At the DFT (PBEsol) level, chalcopyrite As2MgSi shows a mean atomic volume of 23.4 Å^3/atom.

At the MACE-MPA-0 (machine-learned potential) level, La2NiO4 (Fmmm) shows a mean atomic volume of 13.6 Å^3/atom. Experimentally, La2NiO4 (Cmce) has a volume of 13.44 Å³/atom (diffraction).

According to DFT (PBE), WMoO6 (Fm-3m) (-2.4% biaxial strain in the (001) plane) has a mean atomic volume of 13.4 Å^3/atom.

At the MACE-MPA-0 (machine-learned potential) level, Co2Fe2Pt (R3m) shows a mean atomic volume of 12.7 Å^3/atom.